DFT results

1. α-CTa2 (P-3m1): MACE-MPA-0 (machine-learned potential) min. optical phonon freq. at Γ (imag. as negative) 114.0 1/cm
2. WMoO4 (P-6m2), -1% biaxial strain in the (0001) plane: PBE+D3(BJ) min. optical phonon freq. at Γ (imag. as negative) 25.86 1/cm
3. zinc-blende HgSe, -1.2% biaxial strain in the (111) plane: DFT (PBE) min. optical phonon freq. at Γ (imag. as negative) 113.4 1/cm
4. InB₅N₅P (Cm): PET-MAD-S 1.6+D3(BJ) (machine-learned potential) min. optical phonon freq. at Γ (imag. as negative) 34.95 1/cm
5. GaAlN2 (P3m1): DFT (PBE) min. optical phonon freq. at Γ (imag. as negative) 182.8 1/cm, mean clamped-ion dielectric constant 5.159, static refractive index n(0) averaged over directions 2.271, birefringence (n_e − n_o) 0.037; vs expt.: Al0.5Ga0.5N (alloy, P63mc): electronic permittivity 4.4 (film, in the basal plane, infrared ellipsometry)
6. ordered W₀.₅Mo₀.₅Se₂, 2D sheet, +1% biaxial strain in its plane: GFN1-xTB (tight binding) min. optical phonon freq. at Γ (imag. as negative) 86.71 1/cm
7. ordered Mg₀.₅Zn₀.₅Te (R3m): PET-MAD-S 1.6 (machine-learned potential) min. optical phonon freq. at Γ (imag. as negative) 43.28 1/cm
8. InAlP2 (P-4m2), +2% biaxial strain in the (001) plane: DFT (PBEsol) min. optical phonon freq. at Γ (imag. as negative) 60.98 1/cm
9. magnesium cadmium manganese oxide (MgCdMnO₃) (P3m1): MACE-MPA-0 (machine-learned potential) min. optical phonon freq. at Γ (imag. as negative) 33.12 1/cm
10. ordered InAs₀.₆Sb₀.₄ (C2): PET-OMAD-S+D3(BJ) (machine-learned potential) min. optical phonon freq. at Γ (imag. as negative) 47.90 1/cm
11. Os (P63/mmc), +3% biaxial strain in the (11-20) plane: DFT (PBE) min. optical phonon freq. at Γ (imag. as negative) 144.1 1/cm
12. intermetallic PtInTl (F-43m), on the lattice of PtInAl: DFT (PBEsol) min. optical phonon freq. at Γ (imag. as negative) 151.1 1/cm
13. BN, 2D sheet, +1.5% biaxial strain in its plane: MACE-MPA-0 (machine-learned potential) min. optical phonon freq. at Γ (imag. as negative) 541.2 1/cm
14. ordered Mg₀.₂Cd₀.₄Zn₀.₄S (R3m), at 2 GPa: DFT (PBE) min. optical phonon freq. at Γ (imag. as negative) 33.23 1/cm, mean clamped-ion dielectric constant 5.565, static refractive index n(0) averaged over directions 2.359
15. KSbO₂ (R-3m): DFT (PBEsol) min. optical phonon freq. at Γ (imag. as negative) -164.0 1/cm
16. intermetallic MgPb₃ (Pm-3m), on the lattice of MgIn3: MACE-MPA-0 (machine-learned potential) min. optical phonon freq. at Γ (imag. as negative) 56.78 1/cm